First-principles data

compound & space group & functional & remark & volume per atom [Å³/atom] & experiment \\
\hline
RuPd3Ge4 & Pm, monoclinic & PET-MAD-S 1.6 (machine-learned potential) & - & 15.8 & - \\
Ti2V2GaS8 & Imm2 & PBEsol & - & 17.4 & - \\
Sc4SnGeO4 & Cmmm & PBEsol & - & 16.1 & - \\
cesium hexafluoroaurate & R-3m, rhombohedral & r2SCAN+rVV10 & - & 17.7 & - \\
BaPbTaNbO6 & I4/mmm, tetragonal & MACE-MPA-0 (machine-learned potential) & - & 14.1 & - \\
Ta2RuAl3 & P63/mmc & PBEsol & - & 15.1 & - \\
Ba2ZnNAs & P21/m & PBEsol+D3(BJ) & - & 24.4 & - \\
ordered ZnS0.4Se0.2Te0.4 & R3m, rhombohedral & Stillinger-Weber (force field) & - & 23.9 & - \\
Na2AgCl3 & Fmmm, orthorhombic & MACE-MPA-0 (machine-learned potential) & - & 22.8 & - \\
RhPt2Cu5 & I4/mmm, tetragonal & PBEsol & - & 12.7 & - \\
Zr2SO3I4 & P1, triclinic & SevenNet-l3i5+D3(BJ) (machine-learned potential) & - & 27.8 & - \\
BaCdCr2O8 & I-4m2, tetragonal & PET-MAD-S 1.6 (machine-learned potential) & - & 15.4 & - \\
Ir2Sn3 & C2/c, monoclinic & PET-OMAD-S (machine-learned potential) & - & 21.3 & - \\
TiAu4 & I4/m & PBEsol & - & 16.5 & - \\
AgCl & R3m & r2SCAN & - & 26.7 & AgCl (Fm-3m): volume 21.33 Å³/atom (diffraction) \\
B19 WIr & - & PET-MAD-S 1.6 (machine-learned potential) & - & 14.9 & volume 14.78 Å³/atom (diffraction) \\
ScAl2 & P6/mmm & PET-OMat-S (machine-learned potential) & - & 18.4 & - \\
PbGeAs4Te8 & Cm, monoclinic & r2SCAN+rVV10 & - & 29.5 & - \\
Sc2Pt4AlSi & Amm2, orthorhombic & r2SCAN & - & 16.1 & - \\
fcc neptunium dihydride & - & HSE06 & not the ground state; doubtful: the cells may be in different spin or electronic states, so their differences needn't come from the stated change & 11.7 & - \\
Mg2Zn4GeO8 & I4/mmm & MACE-MPA-0 (machine-learned potential) & - & 10.6 & - \\
In12C2PN3 & P1, triclinic & PBEsol & - & 18.1 & - \\
ordered In0.5Al0.5P0.25Sb0.75 & Cmm2, orthorhombic & HSE12 & - & 29.3 & - \\
Zn7S3Se4 & Imm2, orthorhombic & MACE-MPA-0 (machine-learned potential) & - & 22.2 & - \\
Li4CuNBr2 & Immm, orthorhombic & PBEsol & - & 16.9 & - \\
Mg2Si & Fm-3m & r2SCAN+rVV10 & - & 21.0 & volume 21.22 Å³/atom (diffraction) \\
Na2TiO3 & C2/c, monoclinic & PBEsol & - & 13.3 & - \\
cobalt phosphosulfide & Pmn2_1, orthorhombic & r2SCAN & - & 13.5 & - \\
In6AlGaPtO8 & F-43m, cubic & PBEsol & - & 14.6 & - \\
Ti2Co3Cu3 & Fmmm, orthorhombic & r2SCAN & - & 11.7 & - \\
Zr6IrBi2 & P-62m, hexagonal & PBEsol & - & 22.0 & - \\
Mo3ZrS6Te2 & Imm2, orthorhombic & rVV10 & - & 21.5 & - \\